rhombohedral Nb2Ti2C3 [#166] | GGA-PBEsol | atomic volume: 11.6 Å³ per atom
hexagonal Co2BaSi [#194], (0001) in-plane biaxial strain of -3.6% | DFT-LDA (remark: doubtful) | E_strained − E_unstrained: 39.20 meV per atom | average in-plane stress (tensile positive): -10.10 GPa
Mg6SnSSe6 [R3m] | SevenNet-0 (machine-learned potential) (remark: without LO-TO splitting) | top zone-centre optical mode: 293 cm⁻¹
trigonal Pt4SnS3Se7 [#156] | r2SCAN+D3(BJ) | calculated energy gap: 0.27 eV
tetragonal Ni3Pt4Co [#139], P = 3 GPa | GGA-PBEsol | volume change: -1.149 %
orthorhombic Ga2STe2 [#44], (100) in-plane biaxial strain of -1.5% | PET-OMAD-S+D3(BJ) (machine-learned potential) | E_strained − E_unstrained: 3.503 meV per atom | average in-plane stress (tensile positive): -1.472 GPa
C9H9ClO3 [P21] | r2SCAN+D3(BJ) | hole effective mass (harmonic mean over directions): 2.709 mₑ
cubic InCo2U [#225] | MS0 (remark: doubtful) | atomic volume: 16.7 Å³ per atom
rhombohedral Ga2Al4NiY [#166] | r2SCAN+rVV10 | calculated energy gap: 0.00 eV
monoclinic FeCo [#12] | GGA-PBEsol | atomic volume: 9.8 Å³ per atom [experiment: FeCo (Pm-3m): volume = 11.66 Å³/atom (diffraction)]
tetragonal Mg4Au3 [#139] | PET-OMat-S (machine-learned potential) | lowest zone-center optical phonon frequency (negative if imaginary): 49.43 cm⁻¹
tetragonal Ir5CrAs [#123] | r²SCAN | mean density of states in a window of roughly ±0.2 eV centred on E_F: 0.548 states/eV per atom | degree of spin polarisation around E_F: 22.61 % | maximum spin magnetic moment on a single atom: 1.834 μ_B